First-principles data

SCAN0 predicts that C16H12N8Se2 (P-1) (external pressure of 4.5 GPa) has a calculated band gap of 3.52 eV.
HSE06+D3(BJ) predicts that C28H12F4N4O2S2 (P-1) (external pressure of 2 GPa) (remark: doubtful) has a hole conductivity effective mass (directional harmonic mean) of 1.061 m_e.
r2SCAN predicts that Ba3 Ca1 F8 O6 W2 (P1) (remark: doubtful) has a hole conductivity effective mass (directional harmonic mean) of 4.829 m_e.
r2SCAN gives Si (Pm-3m) a density of 2.884 g/cc, a mean nearest-neighbor separation of 2.529 Å, an a of 2.529 Å and a ⟨d⟩ from the Si site to its 6 NNs of 2.529 Å. When Si (Fd-3m) is measured, the density is 2329 kg/m³ (293 K).
BLYP predicts that Co1 Ru3 Ti3 W1 (P4mm) has an electronic DOS in a window of about ±0.2 eV centered on the Fermi energy of 0.955 states/eV per atom.
PBEsol predicts that C1 Y3 (R-3m) has a calculated band gap of 0.00 eV.
HSEsol gives Ca2 Co1 N1 Pt1 (P4/mmm) a lowest ω_opt(Γ) (< 0 if imaginary) of 42.49 cm-1.
r2SCAN gives Cu1 Ga1 Se4 Zn2 (Fmm2) an E_onset (α = 10 μm⁻¹) of 2.324 eV, an optical reflectance for 589 nm light of 26.91 %, a refractive index at 589 nm of 3.139, an imaginary refractive index (589 nm) of 0.219, a refractive index at 193 nm of 2.388 and an imaginary refractive index (193 nm) of 2.417.
HSE06 predicts that wolframite InTaO4 (P2/c) (-1% biaxial strain in the (010) plane) has an E_onset (α = 10 μm⁻¹) of 5.774 eV, an optical reflectance for 589 nm light of 12.13 %, a refractive index at 589 nm of 2.069, an imaginary refractive index (589 nm) of 0.000, a refractive index at 193 nm of 3.104 and an imaginary refractive index (193 nm) of 0.638.
SevenNet-l3i5 (machine-learned potential) gives As1 F1 Sr1 (Cmcm) (remark: doubtful: it relaxed to a cell whose proportions differ from the given one's by over 8%; without LO-TO splitting) a highest-frequency Γ mode without LO–TO splitting of 246 cm-1.
PBEsol predicts that LuZrN2 (P4/mmm) has a bulk modulus K of 230 GPa.
WC gives K8NaLi3As4 (Imm2) (remark: doubtful: it includes the strain energy of another functional's geometry) a formation energy from the elements of -0.49 eV/atom.
PBEsol predicts that Mo4Cu3Ni3 (P3m1) has a mean atomic volume of 13.0 Å^3/atom.
LDA gives C5H3Cl2HgI2As (C2/c) a mean atomic volume of 19.3 Å^3/atom.
LDA gives Co1 Ge1 (P6_3/mmc) (P63/mmc starting geometry) a calculated band gap of 0.00 eV. In the lab, Co1 Ge1 (P213) shows a band gap of 0 eV (metallic, no gap).
TPSS gives Al2 B2 Cr1 Nb3 (P3m1) a mean atomic volume of 14.3 Å^3/atom.
HSE06+BSE predicts that Kr (Im-3m) (external pressure of 4 GPa) has a binding energy Eb of the lowest-energy direct exciton of 0.981 eV, a spectral position of the lowest-energy bright exciton of 8.013 eV and a n_BSE(589 nm) of 1.681. Experimentally, Kr (solid, Fm-3m) has an exciton binding energy of 1.53 eV (depends on the exciton model applied). Experimentally, Kr (solid, Fm-3m) at ambient pressure has a refractive index of 1.367 (at 589 nm, 67 K).
LMBJ predicts that O3 Sn1 Zr1 (Amm2) has a conduction-band effective mass of 0.42 m_e.
PBEsol+D3(BJ) predicts that Ba1 Cd1 F1 P1 (P4/nmm) (remark: doubtful: it includes the strain energy of another functional's geometry) has a formation energy from the elements of -2.00 eV/atom.
SCAN+rVV10 predicts that Ge2 Si4 Ti3 (C2) has a calculated band gap of 0.00 eV.
rVV10 gives As1 Ga1 Rh5 (P4/mmm) (keeping the Pt5GaAs lattice) an electronic DOS in a window of about ±0.2 eV centered on the Fermi energy of 1.355 states/eV per atom.
GFN1-xTB (tight binding) predicts that Cl1 Cu4 I3 (P-43m) has a hole conductivity effective mass (directional harmonic mean) of 1.102 m_e.
HSE06 gives S4 Sc5 Si1 (I4/m) a formation energy from the elements of -1.83 eV/atom.
r2SCAN predicts that Y2ReRu2 (Immm) has a mean atomic volume of 20.2 Å^3/atom.
sX-LDA predicts that F6 In1 Sb1 (R-3) has a calculated direct gap Eg,dir of 4.653 eV.
HSE06 gives Al5 Co2 Ni2 Rh1 (P4/mmm) (remark: without LO-TO splitting) a highest-frequency Γ mode without LO–TO splitting of 435 cm-1.
PBEsol gives Cu2 Ge1 Hg1 S2 Se1 Te1 (Cm) an electronic DOS in a window of about ±0.2 eV centered on the Fermi energy of 0.063 states/eV per atom, an isotropic shear modulus μ (Hill approximation) of 23.90 GPa, a Hill-averaged Young's modulus of 64.08 GPa, a VRH Poisson's ratio of 0.341, a polycrystalline longitudinal sound velocity of 3.974 km s⁻¹ and an isotropic aggregate VS of 1.954 km s⁻¹.
SevenNet-0 (machine-learned potential) gives Cu1 Fe1 Si1 (Cmcm) a formation energy from the elements of -0.10 eV/atom.
PBEsol gives Ce1 Pt1 (Cmcm) an a of 3.789 Å, a cell parameter along the b axis of 10.91 Å, a c-axis length of 4.342 Å, a density of 12.40 g/cc, a mean nearest-neighbor separation of 2.919 Å and a closest interatomic contact involving platinum of 2.919 Å. Measurements on Ce1 Pt1 (Cmcm) find a = 3.884, b = 10.845, c = 4.516 Å (diffraction, on the paper's own axes).
PBEsol predicts that Ge2 Ni1 (C2/m) (-1.5% uniaxial deformation along [100]) has an electronic DOS in a window of about ±0.2 eV centered on the Fermi energy of 0.331 states/eV per atom, an E_strain of 1.489 meV/atom and a longitudinal stress in uniaxial tension (+) or compression (−) of -2.047 GPa.
PBEsol predicts that Ag2 Li1 Se4 Ta1 (C2) has an energy relative to the ordered P-42m structure of 177.5 meV/atom.
PBEsol gives Al2 Ge1 Mn3 (Cmmm) an electronic DOS in a window of about ±0.2 eV centered on the Fermi energy of 0.564 states/eV per atom, a spin polarization around the Fermi energy of -43.46 %, a largest local magnetic moment (spin contribution) of 2.214 μ_B, a MAE per atom (> 0 for easy axis) of -0.094 meV/atom, a magnetocrystalline anisotropy energy density (positive for an easy axis) of -1.187 MJ/m³ and an orbital magnetic moment of the most magnetic element of 0.026 μ_B.